{"formula": "La2S3 (lanthanum(III) sulfide)", "sg": "P-3m1, trigonal", "case": "temperature: 300", "xc": "Boltzmann equation in PET-MAD, on a structure that the potential relaxed and DFT didn't", "share of the lattice thermal conductivity that is tunnelling between modes at 300 K by the Boltzmann equation in a learned potential [%]": 12, "share of the heat-carrying phonons' scattering that is by four-phonon collisions at 300 K by the Boltzmann equation in a learned potential [%]": 13, "free path beyond which half of the heat is carried at 300 K by the Boltzmann equation in a learned potential [nm]": 7.5}
{"formula": "C14 Mg2Ca", "xc": "DFT (r2SCAN)", "volume [Å³ per atom]": 28.3, "lab value": "volume 28.74 Å³/atom (293 K, diffraction)"}
{"formula": "Cd2GeSe4", "sg": "I-42m, tetragonal", "xc": "HSE06 with spin-orbit coupling where it matters", "electron effective mass [electron masses]": 0.20}
{"formula": "CaC6", "sg": "P6/mmm, hexagonal", "xc": "anisotropic Eliashberg theory in PBEsol", "superconducting temperature by anisotropic Eliashberg theory [K]": 15.7, "lab value": "CaC6 (R-3m): superconducting temperature 11.5 K"}
{"formula": "Li2PdGe", "sg": "Fm-3m", "xc": "DFT (r2SCAN)", "volume [Å³ per atom]": 13.3}
{"formula": "ThTe2I2", "sg": "C2/m, monoclinic", "xc": "hybrid DFT (HSE06)", "calculated band gap [eV]": 1.43}
{"formula": "WLiN2H3", "sg": "P-6m2, hexagonal", "xc": "DD-r2SCANH with spin-orbit coupling", "calculated band gap [eV]": 2.44}
{"formula": "BiSrI", "sg": "P4/nmm, tetragonal", "case": "wavelength: 633, thickness: 10", "xc": "DFT (PBEsol)", "yellowness b*": 20, "chroma C*": 32, "share of sunlight that a flat surface absorbs [%]": 45, "share of daylight that a film 10 nm thick passes [%]": 79, "width of the hyperbolic range of photon energy [eV]": 1.86}